DFT results

According to r²SCAN, Ba3Sc2O5S [No. 123] has a formation energy from the elements of -3.26 eV/atom.

According to HSE, Na2Ti6O13 [No. 12] has a formation energy from the elements of -3.04 eV/atom. Measurements on it find a formation enthalpy of -6320 kJ/mol (powder, 298.15 K, hydrofluoric acid solution calorimetry).

At the vdW-DF3-opt2 level, InSnSeBr [No. 31] shows a formation energy from the elements of -0.58 eV/atom.

At the r²SCAN level, Ba2S3 [No. 109] shows a formation energy from the elements of -1.93 eV/atom.

At the r2SCAN+rVV10 level, Na2Ag2I [No. 166] shows a formation energy from the elements of -0.42 eV/atom.

At the DFT-LDA level, AgBiSbAs5P8 [No. 62] shows a formation energy from the elements of 0.05 eV/atom.

At the r²SCAN level, ZrOsTe [No. 216] shows a formation energy from the elements of -0.55 eV/atom.

At the HSE level, NaLaSe2 [No. 166] shows a formation energy from the elements of -1.95 eV/atom.

At the r²SCAN level, BaRh2Si2 [No. 139] shows a formation energy from the elements of -0.94 eV/atom.

According to r²SCAN, PdSb [Pm-3m] has a formation energy from the elements of -0.18 eV/atom.

At the r2SCAN+rVV10 level, Y4N2S3 [C2/m] shows a formation energy from the elements of -2.27 eV/atom.

At the r²SCAN level, CsIn6Sn [R-3m] shows a formation energy from the elements of -0.14 eV/atom.

At the HSE level, TlSbS2 [P21/m] shows a formation energy from the elements of -0.34 eV/atom.

At the r2SCAN+rVV10 level, ScOI [No. 129] shows a formation energy from the elements of -2.80 eV/atom.

At the r2SCAN+rVV10 level, Pt5HgSe [No. 123] shows a formation energy from the elements of 0.03 eV/atom.

At the vdW-DF3-opt2 level, Li4AuH3 [R-3m] shows a formation energy from the elements of -0.45 eV/atom.

According to r2SCAN+D4, Ti2O3(C2O4) [No. 12] has a formation energy from the elements of -2.33 eV/atom.

According to r2SCAN+D4, VCO4 [No. 12] has a formation energy from the elements of -1.89 eV/atom.

According to r²SCAN, Zr3TiGe2O12 [No. 5] has a formation energy from the elements of -3.05 eV/atom.

According to r²SCAN, HgAl2S4 [No. 82] has a formation energy from the elements of -0.99 eV/atom.

At the GGA-PBEsol level, NaPd2Sb [No. 225] shows a formation energy from the elements of -0.36 eV/atom.

At the r2SCAN+rVV10 level, kesterite Cu2ZnSnS4 shows a formation energy from the elements of -0.57 eV/atom. Experiment gives Cu2ZnSnS4 (I-4) a formation enthalpy of -468 kJ/mol (at 298 K, by reaction calorimetry from simple sulphides).

At the r2SCAN+rVV10 level, CsVF6 [No. 166] shows a formation energy from the elements of -3.14 eV/atom.

According to r²SCAN, BaNb2O6 [No. 160] has a formation energy from the elements of -3.09 eV/atom.

At the r²SCAN level, HfNb3GaC3 [No. 156] shows a formation energy from the elements of -0.77 eV/atom.

At the r2SCAN+rVV10 level, Hg3I [No. 65] shows a formation energy from the elements of -0.09 eV/atom.

At the HSE level, Na2HfWO6 [No. 148] shows a formation energy from the elements of -2.56 eV/atom.

According to rev-vdW-DF2, ZnCN2 [No. 119] has a formation energy from the elements of -0.10 eV/atom.

At the r²SCAN level, Ca2YN2 [No. 164] shows a formation energy from the elements of -1.31 eV/atom.

At the optB86b-vdW level, Bi2BrCl [No. 12] shows a formation energy from the elements of -0.60 eV/atom.

According to r²SCAN, TcIr2 [No. 63] has a formation energy from the elements of -0.24 eV/atom.

At the r²SCAN level, LiNb2O5 [Cc] shows a formation energy from the elements of -2.72 eV/atom.